DFT results

Y4GaSnO (Cmcm) was studied in r²SCAN, where its mean atomic volume equals 24.1 A^3/atom.

ZnSb2O(PO4)2 (P2_12_12_1) was studied in r²SCAN, where its mean atomic volume equals 14.7 A^3/atom.

UCm6O12 (R-3) was studied in r²SCAN, where its mean atomic volume equals 15.4 A^3/atom.

Y8CuTe4Se3 (R-3m) was studied in r2SCAN+rVV10, where its mean atomic volume equals 26.4 A^3/atom.

Within r2SCAN+rVV10, C12H10AgN3O5 (C2) is found to have a mean atomic volume of 9.9 A^3/atom. As measured, it has a volume of 10.43 Å³/atom (100 K, diffraction).

Within r²SCAN, Zr6Fe2Cu (Immm) is found to have a mean atomic volume of 19.3 A^3/atom.

Zr5Rh (Cmmm) was studied in r²SCAN, where its mean atomic volume equals 21.3 A^3/atom.

Cs2SrCaAs2 (P-4m2) was studied in r2SCAN+rVV10, where its mean atomic volume equals 38.4 A^3/atom.

Within r²SCAN, Cs3InGa8 (I-4m2) is found to have a mean atomic volume of 27.4 A^3/atom.

Within r2SCAN+rVV10, TlSrInTe3 (Cmcm) is found to have a mean atomic volume of 36.2 A^3/atom.

Within r²SCAN, La3Mg2TaO9 (P2_1/c) is found to have a mean atomic volume of 12.7 A^3/atom.

Within r2SCAN+rVV10, Cs2SbAs2 (Fmmm) is found to have a mean atomic volume of 41.7 A^3/atom.

Tl2AgCuSe4 (I-4) was studied in r2SCAN+rVV10, where its mean atomic volume equals 26.9 A^3/atom.

Tl3BSeS2 (P21/m) was studied in r2SCAN+rVV10, where its mean atomic volume equals 25.4 A^3/atom.

Within r2SCAN+U, ZnMn2O6 (P-31m) is found to have a mean atomic volume of 9.8 A^3/atom.

Within r2SCAN+rVV10, Eu3PbN (Pm-3m) is found to have a mean atomic volume of 25.2 A^3/atom.

CaMg2SbAs (P3m1) was studied in r2SCAN+rVV10, where its mean atomic volume equals 25.6 A^3/atom.

Within r²SCAN, Hf2ZrNi4Bi4 (I-42m) is found to have a mean atomic volume of 21.2 A^3/atom.

CdInPuCl6 (P-31c) was studied in r2SCAN+U, where its mean atomic volume equals 32.2 A^3/atom.

RbSrVF6 (Imma) was studied in r2SCAN+U, where its mean atomic volume equals 16.7 A^3/atom.

Within r²SCAN, YIrSn (P-62m) is found to have a mean atomic volume of 21.1 A^3/atom.

Within r²SCAN, CeRhZn (Pnma) is found to have a mean atomic volume of 19.4 A^3/atom.

Within r2SCAN+rVV10, K2Cd2SnTe4 (C2/m) is found to have a mean atomic volume of 34.2 A^3/atom.

Within r2SCAN+rVV10, InBr (I4_1/amd) is found to have a mean atomic volume of 31.2 A^3/atom. Measurements on InBr (Cmcm) find a volume of 32.67 Å³/atom (diffraction).